DFT results

RPBE predicts that tetragonal PbO (lead(II) oxide) [P4/nmm, tetragonal] (remark: it relaxed far from the starting structure) has a volume per atom of 32.7 Å³ per atom. Measurements on it find a volume of 19.67 Å³/atom (182 K, diffraction). optB86b-vdW gives Nd2Zr2O7 [Fd-3m] a volume per atom of 13.9 Å³ per atom. When it is measured, the volume is 13.86 Å³/atom (diffraction). PBEsol, at 300 K with vibrations, on the crystal relaxed again in that gives C14 Laves phase TiCr2 a volume per atom of 13.1 Å³ per atom. Measurements on it find a volume of 14.05 Å³/atom (diffraction). revPBE predicts that antifluorite rubidium oxide has a volume per atom of 28.8 Å³ per atom. Experimentally, it has a volume of 25.52 Å³/atom (diffraction). RPBE predicts that CoSn-type RhPb has a volume per atom of 22.1 Å³ per atom. When it is measured, the volume is 20.61 Å³/atom (diffraction). r²SCAN+rVV10 predicts that hexagonal intermetallic Y5Sn3 [P6_3/mcm, hexagonal] has a volume per atom of 28.3 Å³ per atom. When it is measured, the volume is 28.03 Å³/atom (diffraction). revPBE+D3 predicts that β-uranium trioxide [P2_1, monoclinic] has a volume per atom of 15.5 Å³ per atom. In experiments on UO3 (Pm-3m), the volume is 17.82 Å³/atom (diffraction). BEEF-vdW predicts that rock-salt lithium bromide [Fm-3m, cubic] has a volume per atom of 21.0 Å³ per atom. As measured, it has a volume of 20.81 Å³/atom (diffraction). vdW-DF2 gives pyrite-type manganese diselenide a volume per atom of 23.8 Å³ per atom. When it is measured, the volume is 22.02 Å³/atom (diffraction). PBEsol predicts that fcc yttrium dihydride has a volume per atom of 11.4 Å³ per atom. As measured, it has a volume of 11.71 Å³/atom (diffraction). LDA predicts that monoclinic Y2Mo4O15 (yttrium molybdenum oxide) [P2_1/c, monoclinic] has a volume per atom of 15.1 Å³ per atom. In the lab, it shows a volume of 15.79 Å³/atom (293 K, diffraction). LAK predicts that Ag3VO4 [C2/c] has a volume per atom of 15.5 Å³ per atom. In the lab, it shows a volume of 14.58 Å³/atom (100 K, diffraction). revTPSS gives monoclinic Bi3O4Cl [C2/c, monoclinic] a volume per atom of 18.7 Å³ per atom. As measured, Bi3O4Cl (C2/c) has a volume of 18.66 Å³/atom (293 K, diffraction). MS2 predicts that orthorhombic RbSb (rubidium antimonide) [P2_12_12_1, orthorhombic] has a volume per atom of 43.0 Å³ per atom. In the lab, RbSb (P212121) shows a volume of 42.17 Å³/atom (diffraction). PBEsol predicts that cubic intermetallic Ni2MnIn [Fm-3m, cubic] has a volume per atom of 13.2 Å³ per atom. Experimentally, it has a volume of 14.01 Å³/atom (diffraction). rev-vdW-DF2 gives Eu [Im-3m] a volume per atom of 39.1 Å³ per atom. SCAN predicts that orthorhombic PdS2 [Pbca] has a volume per atom of 19.9 Å³ per atom. In the lab, it shows a volume of 18.99 Å³/atom (diffraction). r²SCAN0 predicts that A15 Nb3Pb [Pm-3n] has a volume per atom of 18.9 Å³ per atom. In experiments on it, the volume is 18.96 Å³/atom (diffraction). PBE predicts that full-Heusler Ni2MnSn has a volume per atom of 13.9 Å³ per atom. Experiment gives it a volume of 13.91 Å³/atom (diffraction). MS2 gives L21 Pd2HfGa a volume per atom of 15.9 Å³ per atom. rVV10 predicts that monoclinic copper germanium sulfide has a volume per atom of 19.3 Å³ per atom. PBE+D3 predicts that bunsenite (nickel oxide) (remark: D3 may have made this false) has a volume per atom of 9.1 Å³ per atom. As measured, NiO (Fm-3m) has a volume of 9.11 Å³/atom (diffraction). r²SCAN+D3 gives orthorhombic BaV2O5(SeO3) [Pnma, orthorhombic] a volume per atom of 13.9 Å³ per atom. Experiment gives it a volume of 14.02 Å³/atom (296 K, diffraction). r²SCAN0 gives triclinic Rb2In2(Te4O10)(TeO3)2 [P-1, triclinic] a volume per atom of 17.6 Å³ per atom. Experimentally, it has a volume of 17.27 Å³/atom (298 K, diffraction).